Experimentally, SiC (P63mc) has a volume of 10.34 Å³/atom (8-layer polytype, diffraction). GFN1-xTB (tight binding) gives 8H-silicon carbide (space group P63mc) an atomic volume of 11.3 Å³ per atom.
r²SCAN predicts that Zr3NbN2 (space group Amm2) has an E_form of -1.28 eV per atom.
HSE06+D3 predicts that AgNCO (space group P21/m) (uniaxial strain ∥ [100]: -4.5%) has a computed band gap of 4.42 eV.
MACE-MPA-0 (machine-learned potential) gives VSiC2 (space group Pmn21) an E_form of -0.01 eV per atom.